DFT results

RPBE predicts that CsCl-type iron monoaluminide has a volume per atom of 12.3 Å3/atom. Experiment gives it a volume of 12.32 Å³/atom (diffraction).

MACE-MPA-0 (machine-learned potential) predicts that AuInCo4Se8 [F-43m] has a volume per atom of 20.1 Å3/atom.

PET-OMat-S (machine-learned potential) predicts that Ti3Co2NiSi3 [Amm2, #38] (-3% uniaxial strain along [100]) has a volume per atom of 12.9 Å3/atom.

DFT (LDA) gives TaWCrC [P-3m1, #164] (+2.4% uniaxial strain along [0001]) a volume per atom of 12.7 Å3/atom.

MEAM (force field) predicts that FePt [R-3m] has a volume per atom of 13.5 Å3/atom. In the lab, FePt (P4/mmm) shows a volume of 13.80 Å³/atom (diffraction).

PET-OMAD-S (machine-learned potential) predicts that ordered In0.5Ga0.5Se [I4/mcm, #140] has a volume per atom of 24.6 Å3/atom.

SevenNet-l3i5 (machine-learned potential) predicts that Zr3N2 [R-3c, #167] has a volume per atom of 14.7 Å3/atom.

rev-vdW-DF2 predicts that Zn4Se3S [P-43m] has a volume per atom of 22.6 Å3/atom.

DFT-PBEsol gives scandium orthoniobate [P-4m2, #115] (at 5 GPa) a volume per atom of 10.1 Å3/atom.

MACE-MPA-0 (machine-learned potential) predicts that Ba2Ti2O5S [Pmm2, #25] has a volume per atom of 15.5 Å3/atom.

DFT-PBE gives YMnAs2 [P4/nmm] a volume per atom of 18.6 Å3/atom.

DFT (LDA) predicts that Au2AlSn [P-6m2, #187] has a volume per atom of 19.9 Å3/atom.

DFT-PBE gives moissanite-6H (carborundum) (+1% uniaxial strain along [11-20]) a volume per atom of 10.6 Å3/atom. Experiment gives unstrained SiC (6-layer polytype, P63mc) a volume of 10.36 Å³/atom (diffraction).

DFT-PBE gives niobium monophosphide [I4_1md, #109] a volume per atom of 16.1 Å3/atom.

RPBE gives spinel cobalt(II,III) sulfide (+1.6% uniaxial strain along [001]) a volume per atom of 15.0 Å3/atom. In experiments on unstrained Co3S4 (Fd-3m), the volume is 14.84 Å³/atom (diffraction).

MACE-MPA-0 (machine-learned potential) gives MnFeB2 [P2_1/m, #11] (+0.5% biaxial strain in the (001) plane) a volume per atom of 7.8 Å3/atom.

PET-MAD-S 1.6 (machine-learned potential) gives SnPbSi [P3m1, #156] a volume per atom of 31.6 Å3/atom.

rev-vdW-DF2 predicts that SnReS4 [P2/m, #10] has a volume per atom of 20.1 Å3/atom.

r2SCAN+D3(BJ) predicts that Sn2CS2 [I4/mmm, #139] has a volume per atom of 18.0 Å3/atom.

DFT (LDA) gives Fe3ZnC [Pm-3m, #221] (-0.8% biaxial strain in the (001) plane) a volume per atom of 10.0 Å3/atom.

DFT-PBEsol predicts that sigma-Ta2Al (+0.5% uniaxial strain along [110]) has a volume per atom of 16.8 Å3/atom.

RPBE gives InGaBP3 [P3m1, #156] a volume per atom of 20.3 Å3/atom.

DFT-PBE predicts that Ni7Pt [Fm-3m, #225] has a volume per atom of 11.6 Å3/atom.

PET-MAD-S 1.6 (machine-learned potential) predicts that Ta2NbCo9 [P-3m1, #164] (-1% biaxial strain in the (10-10) plane) has a volume per atom of 11.5 Å3/atom.

DFT-PBEsol predicts that delafossite AgInO2 [R-3m] (-0.5% biaxial strain in the (0001) plane) has a volume per atom of 14.5 Å3/atom. As measured, unstrained AgInO2 (R-3m) has a volume of 14.63 Å³/atom (diffraction).

DFT-PBEsol predicts that ordered InSb0.5As0.5 [Ima2, #46] has a volume per atom of 31.1 Å3/atom.

DFT-PBE predicts that elemental manganese [Fm-3m, #225] has a volume per atom of 10.8 Å3/atom. As measured, Mn (I-43m) has a volume of 12.21 Å³/atom (298 K, diffraction).

DFT-PBEsol gives HfTiVN3 [P3m1, #156] a volume per atom of 9.7 Å3/atom.

DFT-PBEsol predicts that RuNiGe2 [P2_1/m, #11] has a volume per atom of 13.9 Å3/atom.

DFT-r2SCAN gives α-germanium a volume per atom of 22.9 Å3/atom. As measured, it has a volume of 22.63 Å³/atom (diffraction).

PET-OMat-S (machine-learned potential) gives Ba2YNbO6 [Fm-3m] a volume per atom of 15.6 Å3/atom. In experiments on it, the volume is 14.99 Å³/atom (diffraction).

SevenNet-l3i5 (machine-learned potential) gives Hf2TiC3 [P-3m1, #164] a volume per atom of 11.8 Å3/atom.